{"compound": "rock-salt CaTe", "space_group": "Fm-3m", "system": "compare: elements", "method": "LDA", "volume in the local-density approximation [Å3/atom]": 29.96, "E_f (LDA) [eV per atom]": -1.715, "lab value": "volume 31.93 Å³/atom (diffraction), formation enthalpy -65 kcal/mol (NaCl type, 298 K)"}
{"compound": "PaCu2Si2", "space_group": "I4/mmm", "system": "compare: elements", "method": "LDA", "volume in the local-density approximation [Å3/atom]": 14.96, "E_f (LDA) [eV per atom]": -0.475, "maximum local magnetic moment (LDA) [Bohr magnetons]": 0.00}
{"compound": "BaCoGeO", "space_group": "No. 129", "system": "compare: mixture", "method": "LDA", "volume in the local-density approximation [Å3/atom]": 16.57, "E_f (LDA) [eV per atom]": -1.517, "maximum local magnetic moment (LDA) [Bohr magnetons]": 0.00}
{"compound": "Pt3SnBi2", "space_group": "P63/mmc", "system": "compare: mixture", "method": "LDA", "volume in the local-density approximation [Å3/atom]": 21.30, "E_f (LDA) [eV per atom]": -0.352}
{"compound": "Si17O6N14", "space_group": "P21", "system": "compare: mixture", "method": "LDA", "volume in the local-density approximation [Å3/atom]": 12.38, "E_f (LDA) [eV per atom]": -1.700}
{"compound": "Ta4CN3", "space_group": "P63/mmc", "system": "compare: mixture", "method": "LDA", "volume in the local-density approximation [Å3/atom]": 10.50, "E_f (LDA) [eV per atom]": -1.308}
{"compound": "La5Ge3", "space_group": "No. 193", "system": "compare: mixture", "method": "LDA", "volume in the local-density approximation [Å3/atom]": 28.22, "E_f (LDA) [eV per atom]": -0.675, "maximum local magnetic moment (LDA) [Bohr magnetons]": 0.00}
{"compound": "CaHf7S12", "space_group": "No. 12", "system": "compare: mixture", "method": "LDA", "volume in the local-density approximation [Å3/atom]": 20.01, "E_f (LDA) [eV per atom]": -1.722}
{"compound": "TbFeSi", "space_group": "P4/nmm", "system": "compare: mixture", "method": "LDA", "remark": "4f levels left out", "volume in the local-density approximation [Å3/atom]": 16.69, "E_f (LDA) [eV per atom]": -0.696}
{"compound": "Mo5OsSi12", "space_group": "No. 12", "system": "compare: mixture", "method": "LDA", "volume in the local-density approximation [Å3/atom]": 12.99, "E_f (LDA) [eV per atom]": -0.521}
{"compound": "L21 Fe2TiSi", "system": "compare: elements", "method": "LDA", "volume in the local-density approximation [Å3/atom]": 10.84, "E_f (LDA) [eV per atom]": -0.788}
{"compound": "HfNiB2", "space_group": "No. 63", "system": "compare: mixture", "method": "LDA", "volume in the local-density approximation [Å3/atom]": 9.66, "E_f (LDA) [eV per atom]": -0.832}
{"compound": "TaBe2C2", "space_group": "No. 164", "system": "compare: mixture", "method": "LDA", "volume in the local-density approximation [Å3/atom]": 8.26, "E_f (LDA) [eV per atom]": -0.401}
{"compound": "Zr9Sn3C8", "space_group": "No. 166", "system": "compare: mixture", "method": "LDA", "volume in the local-density approximation [Å3/atom]": 14.63, "E_f (LDA) [eV per atom]": -0.758}
{"compound": "TiMoAl2Si2", "space_group": "No. 22", "system": "compare: mixture", "method": "LDA", "volume in the local-density approximation [Å3/atom]": 14.18, "E_f (LDA) [eV per atom]": -0.450}
{"compound": "Hf4TlGaPbN2", "space_group": "No. 31", "system": "compare: mixture", "method": "LDA", "volume in the local-density approximation [Å3/atom]": 16.85, "E_f (LDA) [eV per atom]": -1.068}
{"compound": "CaMn2O4", "space_group": "No. 43", "system": "compare: structure", "method": "LDA", "volume in the local-density approximation [Å3/atom]": 11.05, "E_f (LDA) [eV per atom]": -2.258, "maximum local magnetic moment (LDA) [Bohr magnetons]": 2.82, "lab value": "CaMn2O4 (Pbcm): volume 10.89 Å³/atom (293 K, diffraction)"}
{"compound": "Pa2Ni9P", "space_group": "No. 71", "system": "compare: mixture", "method": "LDA", "volume in the local-density approximation [Å3/atom]": 12.51, "E_f (LDA) [eV per atom]": -0.565}
{"compound": "LiNiN", "space_group": "No. 26", "system": "compare: mixture", "method": "LDA", "volume in the local-density approximation [Å3/atom]": 9.84, "E_f (LDA) [eV per atom]": -0.290, "maximum local magnetic moment (LDA) [Bohr magnetons]": 0.00}
{"compound": "C15 ThMg2", "system": "compare: elements", "method": "LDA", "volume in the local-density approximation [Å3/atom]": 24.47, "E_f (LDA) [eV per atom]": 0.041, "lab value": "volume 26.23 Å³/atom (diffraction); ThMg2 (phase not stated): formation enthalpy -7.5 kcal/mol (298 K)"}
{"compound": "RbBe2ScAl6V2O18", "space_group": "R-3m", "system": "compare: mixture", "method": "LDA", "volume in the local-density approximation [Å3/atom]": 10.53, "E_f (LDA) [eV per atom]": -3.149}
{"compound": "Lu5W2N5", "space_group": "No. 139", "system": "compare: mixture", "method": "LDA", "volume in the local-density approximation [Å3/atom]": 13.17, "E_f (LDA) [eV per atom]": -1.739}
{"compound": "PtTe", "space_group": "P63/mmc", "system": "compare: structure", "method": "LDA", "volume in the local-density approximation [Å3/atom]": 21.01, "E_f (LDA) [eV per atom]": -0.205, "lab value": "volume 19.93 Å³/atom (diffraction)"}
{"compound": "Co3CdN", "space_group": "No. 221", "system": "compare: elements", "method": "LDA", "volume in the local-density approximation [Å3/atom]": 10.42, "E_f (LDA) [eV per atom]": -0.160, "maximum local magnetic moment (LDA) [Bohr magnetons]": 0.64, "lab value": "volume 11.34 Å³/atom (diffraction)"}